Formula	Space group	System	Method	Remark	Result	experiment
θ-TaN	P-6m2	Lu substituting for Ta, 1 in 18	r2SCAN	-	a 2.950 Å; c 2.887 Å; mean dopant–neighbour distance over the 6 closest atoms 2.300 Å; change in average atomic volume 1.014 %	-
HgCdBeTe3	Cm, no. 8	v_Be^{0}, 36-atom cell, from the pure elements	AM05	doubtful: it includes the strain energy of another functional's geometry	ΔEf 1.55 eV	-
ordered Ta0.6Nb0.4	I4/mmm, no. 139	v_Nb^{0}, 25-atom cell, Nb-rich	HSE06	doubtful: it includes the strain energy of another functional's geometry	ΔEf 3.48 eV	-
SnSrP2O8	P-3, no. 147	-	evGW@r2SCAN	-	calculated widest gap in the density of states around EF 7.787 eV; calculated HOMO-LUMO gap 7.787 eV	SnSrP2O8 (phase not stated): optical gap 3.76 eV (UV absorption edge, UV-Vis absorption)
ScCaS2	R-3m, no. 166	-	r2SCAN+D3(BJ)-ATM	-	electronic density of states near the Fermi level (within about 0.4 eV) 0.407 states/eV per atom	-
ordered MoS1.5Te0.5	C2/m, no. 12	two-dimensional structure, 1 layer	rVV10	-	calculated band gap Eg 1.31 eV	-
Li2SrTa2O7	I4/mmm	S substituting for O (5-fold site), 1 in 14	HSE06	-	calculated widest gap in the density of states around EF 3.038 eV; calculated HOMO-LUMO gap 3.038 eV	undoped Li2SrTa2O7 (I4/mmm): band gap 3.9 eV (powder, diffuse reflectance)
NaBaAgSnSe4	I-4	Pb substituting for Na, 1 in 4	PBEsol	-	energy of substitution 2.02 eV	-
Heusler SnFe2Ti	-	-	mBEEF	-	median optical transition energy 2.690 eV	-
chalcopyrite AlAgS2	-	Sb_Ag, 1 in 10	LDA	-	calculated HOMO-LUMO gap 0.915 eV	-
LaTl2BiSe4	P2/m	neutral Bi vacancy, 32-atom cell	r2SCAN	doubtful: the moment doesn't fit the electron count, so bands are partly filled on this k-mesh	net spin magnetization integrated over the cell 0.666 Bohr magnetons; largest local magnetic moment (spin contribution) 0.093 Bohr magnetons	-
Si8CGe7	Pmm2, no. 25	v_Ge^{0} (site 3 of 5), 32-atom cell, from the pure elements	PBEsol	-	ΔEf 2.40 eV	-